W0.5Rh0.5O2 (P42/mnm, #136), substitutionally disordered alloy | DFT-HSE06 | calculated band gap 0.4 eV
Ag3As0.75P0.25O4 (P-43n, #218), substitutionally disordered alloy | DFT-HSE06 (remark: The cell didn't keep the structure that is given, since the atoms of one kind of site moved 0.27 Å together, so its values are those of a distorted form) | calculated band gap 1.6 eV
MnMg3Cl8 (R-3m, #166) | r²SCAN+U+rVV10 | calculated band gap 4.5 eV
BeTeSe (89.2% Se) (F-43m, #216), substitutionally disordered alloy | DFT-HSE06 | calculated band gap 3.3 eV
IrPdTe4 (P2/m, #10) | r²SCAN+rVV10 | calculated band gap 0.0 eV
cubic FeBaO3 | r²SCAN+U | calculated band gap 0.0 eV
PdSr4O6 (R-3c, #167) | DFT-r2SCAN | calculated band gap 2.0 eV
Y0.375Ca0.625TiO3 (Pnma, #62), substitutionally disordered alloy | DFT-HSE06 | calculated band gap 0.7 eV
Bi2AgRbBr8 (P-1, #2) | r²SCAN+rVV10 | calculated band gap 1.5 eV
SnZn2GeAs4 (I-4, #82) | DFT-r2SCAN | calculated band gap 0.5 eV
Al3.5In0.5C3 (R-3m, #166), substitutionally disordered alloy | DFT-HSE06 | calculated band gap 2.1 eV
LaV0.75Ti0.25O3 (Pnma, #62), substitutionally disordered alloy | DFT-HSE06 | calculated band gap 1.3 eV
MgAlRhO4 (Fd-3m), random alloy | DFT-HSE06 | calculated band gap 3.6 eV
Mg0.75Zn0.25SiN2 (Pna21, #33), substitutionally disordered alloy | DFT-HSE06 | calculated band gap 5.3 eV
Ga7AlP8 (F-43m) | DFT-r2SCAN | calculated band gap 1.9 eV
SrMo0.75Cr0.25O4 (I41/a, #88), substitutionally disordered alloy | DFT-HSE06 | calculated band gap 4.2 eV
VSnI4 (C2/m, #12) | r²SCAN+U+rVV10 | calculated band gap 2.0 eV
Mo0.5Cr0.5Si2 (P6222, #180), substitutionally disordered alloy | DFT-HSE06 | calculated band gap 1.0 eV
strontium germanate (Pm-3m, #221) | DFT-r2SCAN | calculated band gap 0.9 eV [expt.: band gap = 2.7 eV (cubic perovskite)]
Sr0.917Ca0.083Ta2O6 (Pnma, #62), substitutionally disordered alloy | DFT-HSE06 | calculated band gap 4.9 eV
BiRhDy (P-62m, #189) | DFT-r2SCAN (remark: 4f levels left out) | calculated band gap 0.0 eV
LaTi0.25Cr0.75O3 (Pnma, #62), substitutionally disordered alloy | DFT-HSE06 | calculated band gap 2.1 eV
Ni2SbTe2 (P63/mmc, #194) | r²SCAN+rVV10 | calculated band gap 0.0 eV
Al3Sc4Y2C3 (C2/c, #15) | DFT-r2SCAN | calculated band gap 0.0 eV
Ga0.25In0.75TaO4 (P2/c, #13), substitutionally disordered alloy | DFT-HSE06 | calculated band gap 5.3 eV
(Ga0.979Dy0.021)2O3 (C2/m, #12), substitutionally disordered alloy | DFT-HSE06 (remark: 4f levels left out) | calculated band gap 4.2 eV
LaLu0.25Sc0.75O3 (Pnma, #62), substitutionally disordered alloy | DFT-HSE06 | calculated band gap 5.9 eV
Ti0.75Zr0.25O2 (Pbca, #61), substitutionally disordered alloy | DFT-HSE06 | calculated band gap 4.1 eV
Sm2BiO2 (I4/mmm) | DFT-r2SCAN (remark: 4f levels left out) | calculated band gap 0.0 eV
ZnCdTe (25% Zn) (P63mc, #186), substitutionally disordered alloy | DFT-HSE06 | calculated band gap 1.7 eV
AgAl0.75Ga0.25Se2 (I-42d, #122), substitutionally disordered alloy | DFT-HSE06 | calculated band gap 2.0 eV
BaSrSiO4 (Pnma, #62), substitutionally disordered alloy | DFT-HSE06 (remark: The cell didn't keep the structure that is given, since the atoms of one kind of site moved 0.28 Å together, so its values are those of a distorted form) | calculated band gap 6.3 eV